First-principles data

Within GGA-PBEsol, ZnMgSSe (P3m1) is found to have a calculated VBM–CBM gap of 1.63 eV.

Within GGA-PBE, Cu2InGaO4 (P-3m1) is found to have a calculated VBM–CBM gap of 0.40 eV.

ordered Ge0.25Sn0.75O (P4mm) was studied in rev-vdW-DF2, where its mass per unit volume equals 6.020 g/cm^3, its mean NN distance equals 2.192 angstrom, its length of lattice vector a equals 3.788 angstrom, its c-axis lattice parameter equals 9.475 angstrom and its mean distance between the germanium site and the 4 closest atoms equals 2.127 angstrom.

NbSnO4 (Cmmm) (at 6 GPa) was studied in GGA-PBEsol, where its V/N equals 11.8 Å3/atom.

Experimentally, unstrained Fe0.5Ni0.5 (alloy, Fm-3m) has a saturation moment per atom of 1.69 μB (experimental value quoted from Swartzendruber et al.). FeNi (C2/m) (+1.6% uniaxial deformation along [001]) was studied in revTPSS, where its magnetization M equals 1.67 μB per atom.

ordered Cd0.5Zn0.5Te (R3m) was studied in GGA-PBEsol (remark: without LO-TO splitting), where its highest Γ-point phonon frequency equals 177 cm⁻¹.

GeSi3C3Sn (Cm) (+3% uniaxial deformation along [100]) was studied in PET-MAD-S 1.6+D3(BJ) (machine-learned potential), where its V/N equals 13.9 Å3/atom.

Within GGA-PBEsol, Pd2Ni2AuIn5 (Pm) (+1% biaxial strain in the (001) plane) is found to have a calculated VBM–CBM gap of 0.00 eV.

Mg2GeO4 (P-3m1) ((0001) plane strained biaxially by -0.5%) was studied in MACE-MPA-0 (machine-learned potential), where its elastic strain energy equals 0.387 meV/atom and its average in-plane normal stress (+ tensile, − compressive) equals -1.094 GPa.

Within LDA, ordered Ta2.5Nb0.5Sb (P-4m2) ((001) plane strained biaxially by -1%) is found to have a mean density of states in a window of roughly ±0.2 eV centred on E_F of 0.370 states/eV per atom.

Within GGA-PBEsol, BaH2 (Fm-3m) is found to have a lowest zone-centre optic mode frequency (negative when imaginary) of 547.7 cm⁻¹.

Cd4SSeTe2 (Pm) (at 2 GPa) was studied in PBE+D3, where its orientationally averaged effective hole mass (harmonic average) equals 0.152 mₑ.

MoW2Ta (F-43m) was studied in PET-OMat-S (machine-learned potential), where its V/N equals 16.5 Å3/atom.

Experimentally, TaN (ε, hexagonal B35) has a band gap of 0 eV (a metal, no gap). Within LAK, TaN (P63mc) is found to have a calculated VBM–CBM gap of 0.00 eV.

Within r²SCAN, Al4NiCo2Ir (Pmm2) (remark: doubtful: it includes the strain energy of another functional's geometry) is found to have a formation enthalpy of -0.72 eV atom⁻¹.

Measurements on VS4 (C2/c) find a volume of 20.99 Å³/atom (diffraction). patronite VS4 was studied in rev-vdW-DF2, where its V/N equals 20.5 Å3/atom.